First-principles data

We ran MACE-MPA-0 (machine-learned potential) on Mn2SiMoO7 [Cm] and found that its lowest zone-center optical phonon frequency (negative if imaginary) is 93.92 cm^-1.
We ran PET-OMAD-S (machine-learned potential) on ScAl4GaN6 [P3m1] and found that its incompressibility is 182 GPa.
We ran LDA on Mg5SnO6 [Cm] and found that its electron band mass is 0.58 m_e.
We ran MACE-MPA-0 (machine-learned potential) on Pt4PdNi3Si8 [Pm] (-0.8% biaxial strain in the (001) plane) and found that its strain energy per atom is 1.327 meV atom⁻¹ and its mean in-plane stress σ_∥ (positive = tensile) is -1.902 GPa.
When B2 TiRu [Pm-3m] (at 7.5 GPa) is calculated with PBEsol, the density of states within about 0.2 eV of the Fermi energy is 0.253 states/eV per atom, the average v_F is 7.600 10⁵ m/s and the melting temperature T_m is 2726 K. In the lab, TiRu (Pm-3m) at ambient pressure shows a melting point of 2403 K.
We ran SCC-DFTB (tight binding) on 2H-elemental silicon ((0001) plane strained biaxially by +1.5%) and found that its electron band mass is 0.09 m_e. As measured, unstrained Si (phase not stated) has an electron mass of 0.19 m_e (lowest value of the anisotropic mass).
When RbPbI2Br [P4/mmm] (at 2 GPa) is calculated with optB88-vdW, the calculated minimum direct band gap is 0.975 eV.
We ran PBE on InGaAl3N5 [R3m] ((0001) plane strained biaxially by -2%) and found that its lattice parameter a is 3.152 Å, its unit cell dimension c is 40.11 Å, its density is 4.842 g cm⁻³, its average nearest-neighbor distance ⟨d_NN⟩ is 1.917 Å, its min. N–1NN distance is 1.866 Å and its longest N bond length in the first coordination shell is 2.077 Å.
We ran PET-OMat-S (machine-learned potential) on TiNbCo6 [P4/mmm] and found that its lowest zone-center optical phonon frequency (negative if imaginary) is 156.7 cm^-1.
When iron diboride [Pnma] (under biaxial strain of +2% in the (010) plane, other dimensions fixed) is calculated with PBEsol, the lowest zone-center optical phonon frequency (negative if imaginary) is 237.7 cm^-1.
We ran PBEsol on PdPtCo2O4 [C2/m] (-1.5% biaxial strain in the (100) plane) and found that its lattice parameter a is 11.99 Å, its b-axis lattice constant is 2.770 Å, its unit cell dimension c is 4.791 Å, its density is 10.18 g cm⁻³, its average nearest-neighbor distance ⟨d_NN⟩ is 1.903 Å and its min. Co–1NN distance is 1.871 Å.
We ran PET-MAD-S 1.6 (machine-learned potential) on a sheet of molybdenum(IV) sulfide (both in-plane lattice constants changed by +1.2%) and found that its strain energy per atom is 4.498 meV atom⁻¹ and its avg. in-plane σ_2D (tension > 0) is 1.969 N/m.
We ran LDA on TiTaO4 [Cmmm] and found that its density of states within about 0.2 eV of the Fermi energy is 0.593 states/eV per atom and its largest local magnetic moment (spin contribution) is 0.000 Bohr magnetons.
We ran PBE on CsKTeCl6 [F-43m] ((111) plane strained biaxially by +4.5%) and found that its orientationally averaged effective hole mass (harmonic average) is 2.621 m_e, its strain energy per atom is 3.211 meV atom⁻¹ and its mean in-plane stress σ_∥ (positive = tensile) is 0.547 GPa.
We ran PW91 on Tl3SbTe3 [R3m] (+3% [1-100]/[0001] shear strain) and found that its orientationally averaged effective hole mass (harmonic average) is 0.486 m_e.
When Sn2CTe6 [C222] is calculated with PET-OMat-S (machine-learned potential), the cell volume per atom is 45 A^3/atom.
We ran PBE on 2H-gallium(III) phosphide and found that its incompressibility is 76 GPa. In the lab, GaP (F-43m) shows a bulk modulus of 88.7 GPa.
We ran PBE on Sm2Fe12P7 [P-6] and found that its lattice parameter a is 8.997 Å and its unit cell dimension c is 3.669 Å.
We ran r2SCAN on ZrTi4N5 [Immm] and found that its lattice parameter a is 3.049 Å, its b-axis lattice constant is 4.330 Å, its unit cell dimension c is 15.29 Å, its density is 5.804 g cm⁻³ and its average nearest-neighbor distance ⟨d_NN⟩ is 2.126 Å.
We ran PBEsol on HfZr3O8 [P-42m] ((110) plane strained biaxially by -2%) (remark: doubtful) and found that its orientationally averaged effective hole mass (harmonic average) is 1.343 m_e.
When Mg2Sn3O5 [I-4m2] (on the lattice of Mg2Zn3O5) is calculated with PBE+D3(BJ), the density of states within about 0.2 eV of the Fermi energy is 0.277 states/eV per atom.
We ran rev-vdW-DF2 on HfTiGeSi3 [C2] (+1.5% shear strain between [001] and [010]) and found that its density of states within about 0.2 eV of the Fermi energy is 0.345 states/eV per atom, its strain energy per atom is 0.790 meV atom⁻¹ and its tangential stress is 1.081 GPa.
We ran r2SCAN on a sheet of In2TeSe and found that its lowest zone-center optical phonon frequency (negative if imaginary) is 35.47 cm^-1.
When Sc3InGa2N6 [C2/m] (ordered C2/m structure with 40% unlike-atom pairs) is calculated with PBEsol, the relative energy vs. C2 ordering is -11.74 meV atom⁻¹.
We ran PBEsol on CuIn4AuSn4 [C2] (under biaxial strain of +1.5% in the (001) plane, other dimensions fixed) (remark: doubtful: the k-mesh, or the interpolation on it, may be too coarse) and found that its density of states within about 0.2 eV of the Fermi energy is 0.397 states/eV per atom.
When Pb2ZrRuO6 [R3m] is calculated with PBE (remark: doubtful), the largest local magnetic moment (spin contribution) is 1.389 Bohr magnetons.
We ran PBE on hcp metallic lithium [P63/mmc] (remark: without LO-TO splitting) and found that its highest Γ-point phonon frequency is 314 cm^-1.
We ran r2SCAN+rVV10 on zinc germanium dinitride [P-6m2] and found that its density of states within about 0.2 eV of the Fermi energy is 0.327 states/eV per atom.
We ran PBEsol on Mn2PCl [P3m1] (no spin) and found that its cell volume per atom is 13 A^3/atom.
When MgZnO2 [P3m1] ((0001) plane strained biaxially by +3%) is calculated with PET-MAD-S 1.6 (machine-learned potential), the strain energy per atom is 10.83 meV atom⁻¹ and the mean in-plane stress σ_∥ (positive = tensile) is 4.013 GPa.
We ran PBEsol on InMnF3 [R3m] and found that its incompressibility is 63 GPa.
We ran HSE06@PBE on Li2TaNbO6 [I4mm] ((001) plane strained biaxially by +1.5%) and found that its calculated minimum direct band gap is 3.800 eV.